First-principles data

formula	space group	case	observed	method	remark	result
rutile NiF2	P42/mnm	-	formation enthalpy -651.5 kJ/mol (298 K)	r2SCAN+rVV10	-	formation energy -2.28 eV/atom
alpha-SnSe	Pnma	-	a = 11.501, b = 4.153, c = 4.445 Å (orthorhombic Pnma layered, 295 K, earlier experimental crystal structure, on the paper's own axes)	LDA	-	length of lattice vector a 11.319 angstrom; unit-cell edge length b 4.117 angstrom; lattice constant c 4.315 angstrom
Mg3Al2Si3O12	Ia-3d	-	shear modulus 89.6 GPa (pyrope), Poisson's ratio 0.28 (pyrope garnet), C11 295 GPa (pyrope, garnet, single crystal, 298 K), C12 111 GPa (pyrope, single crystal, 298 K, adiabatic)	PBE0	-	isotropic shear modulus 90.7 GPa; isotropic Young's modulus 231 GPa; isotropic Poisson's ratio 0.277; stiffness matrix element C11 296 GPa; stiffness matrix element C12 111 GPa; stiffness matrix element C13 111 GPa
RbBO2	R-3c	-	formation enthalpy -971 kJ/mol (298 K)	PBE	-	formation energy -2.27 eV/atom
alpha-NbO2	I41/a	on the r2SCAN+rVV10 structure	electronic permittivity 7.2 (low-temperature phase (distorted rutile), in the basal plane, 298 K, IR reflectance oscillator fit)	r2SCAN	-	high-frequency dielectric constant ε∞ 9.88
stannite Cu2CoSnS4	-	-	-	RPBE	-	formation energy -0.28 eV/atom
antiperovskite MgNi3C	-	-	-	r2SCAN	-	atomization energy per atom 4.75 eV/atom
Tb3Fe5O12	Ia-3d	-	a = 12.434 Å (garnet, 290 K, neutron powder diffraction)	r2SCANh	-	length of lattice vector a 12.367 angstrom
AlSb	F-43m	-	zone-centre TO phonon 318 cm⁻¹ (zincblende, 298 K)	optB86b-vdW	-	TO(Γ) frequency 308 1/cm
ceria (CeO2)	Fm-3m	-	static permittivity 26 (cubic)	HSE06+D3	-	low-frequency dielectric constant 25.4
BaMgF4	Cmc2_1	-	volume 14.53 Å³/atom (250 K, diffraction)	PBE+D3	-	atomic volume 14.8 Å^3/atom
SnP2S6	R3	on the r2SCAN+rVV10 structure	-	HSE06	-	calculated min. direct gap 2.37 eV
α-Mg2SiO4	-	-	band gap 7.8 eV (forsterite)	r2SCANh	-	calculated VBM–CBM gap 6.62 eV
HgCdSBr	Cmmm	-	-	RPBE	-	atomic volume 50.2 Å^3/atom
Tl6SeI4	P4/mnc	on the r2SCAN+rVV10 structure	band gap 1.86 eV	r2SCANh	-	calculated min. direct gap 2.13 eV
In4Te3	Pnnm	-	a = 12.756, b = 15.63, c = 4.441 Å (diffraction, on the paper's own axes)	vdW-DF-cx	-	length of lattice vector a 12.744 angstrom; unit-cell edge length b 15.411 angstrom; lattice constant c 4.484 angstrom
Cs2Ag2TiS4	P4_2/mcm	on the r2SCAN+rVV10 structure	-	r2SCANh	-	calculated min. direct gap 2.75 eV
Mn5Si3O12	Ia-3d	-	-	r2SCANh	-	magnetic moment per atom 1.15 μB per atom
kamiokite (Fe2Mo3O8)	-	-	ordered moment 4.6 μB (for Fe, 4.2 K, neutron powder diffraction)	HSE06+D3	D3 may have made this false	spin moment of iron 3.44 Bohr magnetons; spin moment of molybdenum 0.01 Bohr magnetons
tetragonal SrWO4	-	-	-	vdW-DF3-opt2	-	atomic volume 14.6 Å^3/atom
D022 VAl3	-	-	-	BEEF-vdW	-	spin moment of vanadium 0.00 Bohr magnetons
BaB6	Pm-3m	-	-	rev-vdW-DF2	-	stiffness matrix element C33 393 GPa; stiffness matrix element C44 108 GPa; stiffness matrix element C66 108 GPa
sylvanite (AgAuTe4)	-	-	volume 27.76 Å³/atom (diffraction)	vdW-DF2	-	atomic volume 33.8 Å^3/atom
Ti5Si3	P63/mcm	-	C33 268 GPa (hexagonal Ti5Si3, 298 K), C44 93 GPa (hexagonal Ti5Si3, 298 K), C66 89.3 GPa (single crystal, rectangular parallelepiped resonance)	PBE	-	stiffness matrix element C33 268 GPa; stiffness matrix element C44 92.8 GPa; stiffness matrix element C66 84.8 GPa